orthorhombic SnTaW2 (Ama2) by DFT-r2SCAN → E_form 0.16 eV atom⁻¹
orthorhombic Nb2Pd2Pt (Cmcm) by DFT-r2SCAN → E_form -0.43 eV atom⁻¹
triclinic ordered BaSb1.5As0.5P (P1) by DFT-PBEsol → E_form -0.54 eV atom⁻¹
CaGeO3 perovskite (Pnma) by DFT-r2SCAN (remark: doubtful: it includes the strain energy of another functional's geometry) → E_form -2.51 eV atom⁻¹ [expt.: CaGeO3 (P-1): formation enthalpy = -1280 kJ/mol (298 K, thermochemical tables)]
tetragonal ordered HfSi0.5Ge0.5O4 (I-4m2) by DFT-HSE06 → E_form -3.07 eV atom⁻¹
Mo2NbVSe8 (Pmm2) by HSE06+D3(BJ) → E_form -0.80 eV atom⁻¹
rhombohedral At3Sb (R-3) by rVV10 → E_form -0.42 eV atom⁻¹
monoclinic Br6CdV2 (C2/m) by rVV10 (remark: not the ground state) → E_form -1.10 eV atom⁻¹
ZrTi4Mn (C2/m) by DFT-HSE06 → E_form 0.18 eV atom⁻¹
monoclinic P2W (C2/m) by DFT-HSE06 (remark: doubtful: it includes the strain energy of another functional's geometry) → E_form -0.42 eV atom⁻¹
tetragonal InLaO (P4/nmm) by GAM (remark: doubtful: it includes the strain energy of another functional's geometry) → E_form -1.80 eV atom⁻¹
hexagonal Mo3NiRu2 (P-6m2) by DFT-PBEsol → E_form 0.09 eV atom⁻¹
monoclinic LaO8Sc2Y (Cm) by DFT-PBEsol → E_form -2.96 eV atom⁻¹
monoclinic AuBi2Cd7Pd8 (C2) by DFT-r2SCAN → E_form -0.26 eV atom⁻¹
CuHg2BS4 (I-4) by DFT-PBEsol → E_form -0.29 eV atom⁻¹
tetragonal RhSn4 (P4/nbm) by MS0 (remark: doubtful: it includes the strain energy of another functional's geometry) → E_form -0.32 eV atom⁻¹
chalcopyrite As2CdSi by mBEEF → E_form -0.19 eV atom⁻¹ [expt.: formation enthalpy = -74.5 kJ/mol, or -0.193 eV/atom]
tetragonal InPu (P4/mmm) by PET-OMat-S (machine-learned potential) → E_form -0.30 eV atom⁻¹
Ta4Nb3C7 (R-3m) by r²SCAN+SOC → E_form -0.72 eV atom⁻¹
monoclinic CoFe5Ni5Pt (Cm) by BEEF-vdW (remark: doubtful: it includes the strain energy of another functional's geometry) → E_form -0.04 eV atom⁻¹
tetragonal AuRhZr (I4mm) by DFT-PBEsol → E_form -0.68 eV atom⁻¹
monoclinic CdCu2Se3SiTe (Cm) by DFT-PBEsol → E_form -0.30 eV atom⁻¹
orthorhombic Al3TaTi2 (Cmmm) by DFT-PBEsol → E_form -0.36 eV atom⁻¹
orthorhombic GaOZr3 (Cmcm) by DFT-HSE06 → E_form -1.46 eV atom⁻¹